According to DFT-r2SCAN, low-temperature triclinic iridium ditelluride has a computed VBM–CBM gap of 0.0 eV. When IrTe2 (C2/m) is measured, the band gap is 0 eV (a metal, no gap).
According to r2SCAN+rVV10, AgCu2Al (space group Pmmn) has an atomic volume of 13 Å^3/atom.
At the HISS level, NbVSb4(010) (space group Cm) (thickness t = 5.4 Å) (remark: doubtful: it includes the strain energy of another functional's geometry) shows a surface energy σ of 1.2 J m-2.
At the MACE-MPA-0+D3(BJ) (machine-learned potential) level, the (100) surface of RbAgO2 (space group Cmcm) (9.3 Å film) shows a surface energy σ of 0.4 J m-2.
At the DFT-PBEsol level, a nitrogen-on-boron substitution in AlB2-type plutonium diboride (1 out of 24) (remark: not the ground state) shows a unit-cell edge length a of 3.077 Å, a cell parameter along the c axis of 3.989 Å, an average distance from the impurity site to the 3 nearest atoms of 1.664 Å and a volumetric strain based on volume per atom of -1.200 %.
According to r2SCAN+SOC, CdHg2ZnS4 (space group I-42m) has an electron band mass of 0.09 m_0.
According to OFR2, a germanium-on-arsenic substitution in GaAl3P2As2 (space group Amm2) (1 out of 8) has a computed maximum bandgap in the neighbourhood of the Fermi energy of 0.919 eV and a computed E_LUMO − E_HOMO of 0.000 eV.
At the DFT-PBEsol level, Ca2Pb2Te3S (space group I4/mmm) (remark: doubtful: the cell and its end members may not have kept one structure) shows an E_mix (ref. CaPbTe2 and CaPbS2, both P4/mmm) of 44.03 meV/atom.
At the r2SCAN+D3(BJ) level, MgCdZnSe3(10-10) (space group P63mc) (thickness t = 3.6 Å) shows an ionization energy of 5.8 eV.
According to DFT-r2SCAN, Na substituting for Cd in chalcopyrite CdGeP2 (space group I-42d) (1 in 10) has a unit-cell edge length a of 5.801 Å, a cell parameter along the c axis of 10.73 Å, an average distance from the impurity site to the 4 nearest atoms of 2.644 Å and a volumetric strain based on volume per atom of 0.504 %.
At the HSE03 level, RbNbAsO5Cl(100) (space group P4/nmm) (thickness t = 10.0 Å) shows a computed direct gap E_g,dir of 4.341 eV.
According to DFT-PBEsol, a film, in (001) orientation, of Mg3PdIn (about 9 Å thick, orientation given in the ordered crystal's axes, with aluminum in place of the outermost indium) has an average nearest-neighbor distance ⟨d_NN⟩ of 2.620 Å, a vertical distance between the top and bottom atoms of 6.666 Å and a nearest-neighbour distance from a substitution site to the rest of the slab of 2.503 Å.
According to r2SCAN+rVV10, a neutral boron interstitial in Fe2Pt3Ni3 (space group Pmmm) (supercell of 32 atoms) has an average DOS within approximately ±0.4 eV of the Fermi level of 0.625 states/eV per atom, a spin polarization near the Fermi level of -58.48 %, a cell spin magnetic moment of 39.6 μB and a maximum local spin moment of 3.432 μB.
At the SG4 level, a neutral Pd vacancy (site 3 of 3) in Pd5CuIn2 (space group Pbam) (32-atom cell, from the pure elements) (remark: doubtful: it includes the strain energy of another functional's geometry) shows a formation energy E_f of 1.6 eV.
According to DFT-PBEsol, HfTi7N4 (space group Imm2) has an atomic volume of 12 Å^3/atom.
According to DFT-r2SCAN, a film, in (0001) orientation, of Ti3Mo2 (film thickness ~9 Å, {111}-oriented with respect to the parent cubic axes, Nb in place of the outermost Ti) has an E_vac − E_F of 3.7 eV.
According to DFT-r2SCAN, CrPO4F (space group C2/c) has a maximum local spin moment of 1.848 μB.
According to DFT-r2SCAN, Au2Ag(100) (space group Pnma) (thickness t = 8.7 Å) has a computed VBM–CBM gap of 0.0 eV.
At the DFT-PBEsol level, HfZrCoSi2 (space group C2/m) shows an atomic volume of 15 Å^3/atom.
According to DFT (LDA), the (010) surface of Zr2VN3 (space group Immm) (6.7 Å film) has a net magnetization of 0.0 μB/atom.
At the DFT-r2SCAN level, spinel nickel orthogermanate shows a computed maximum bandgap in the neighbourhood of the Fermi energy of 2.206 eV and a computed E_LUMO − E_HOMO of 2.206 eV.
At the DFT-PBEsol level, HfTi2Zn3(101) (space group P4/mmm) (thickness t = 12.0 Å) shows a surface energy σ of 2.2 J m-2.
At the HISS level, an yttrium-on-strontium substitution (9-fold site) in Sr2CuFeO3S (space group P4/nmm) (Y doping level: 12.5%) shows a cell spin magnetic moment of 19 μB and a maximum local spin moment of 4.127 μB.
According to DFT-HSE06, Rh4Co(110) (space group I4/m) (thickness t = 4.2 Å) has an average DOS within approximately ±0.2 eV of the Fermi level of 0.482 states/eV per atom, a spin polarization near the Fermi level of -48.31 % and a maximum local spin moment of 2.454 μB.
According to DFT-PBEsol, V3W3Mo2(100) (space group Immm) (thickness t = 7.7 Å) has a surface energy σ of 3.7 J m-2.
According to DFT-PBEsol, a neutral magnesium monovacancy in MgPt4PdSb (space group P4/mmm) (28-atom host supercell, chemical potentials taken from the elemental phases) has a formation energy E_f of 3.8 eV.
According to DFT-PBEsol, MgZn3STe3 (space group Pm) has a mean interatomic distance between zinc and its 4 nearest neighbouring atoms of 2.572 Å.
According to PBEsol+SOC, a manganese-on-silver substitution in AgInSe2 (silver indium diselenide) (space group R-3m) (Mn doping level: 25%) (remark: doubtful: the moment doesn't fit the electron count, so bands are partly filled on this k-mesh) has a cell spin magnetic moment of 4.96 μB, a maximum local spin moment of 4.262 μB and a maximum absolute site-resolved orbital moment m_orb of 0.015 μB.
At the rVV10 level, MnAlSi(110) (space group I4mm) (thickness t = 10.6 Å) shows a maximum local spin moment of 1.888 μB.
At the DFT-PBEsol level, Hf3Pt2Ag3 (space group P-62m) shows an average DOS within approximately ±0.4 eV of the Fermi level of 0.526 states/eV per atom, a G_VRH of 55.87 GPa, a Hill Young's modulus E_H of 148.7 GPa, a C11 of 225.5 GPa, a C12 of 112.8 GPa and a C13 of 113.9 GPa.
According to DFT-HSE06, a mercury-on-aluminum substitution in Ga2AlNP2 (space group I-4m2) (1 out of 5) has a computed maximum bandgap in the neighbourhood of the Fermi energy of 1.005 eV and a computed E_LUMO − E_HOMO of 0.000 eV.
At the vdW-DF-C09 level, Rh4NiPdZn6 (space group I4/mmm) (remark: doubtful: it includes the strain energy of another functional's geometry) shows an E_mix (ref. Rh2PdZn3 and Rh2NiZn3, both P4/mmm) of 10.06 meV/atom.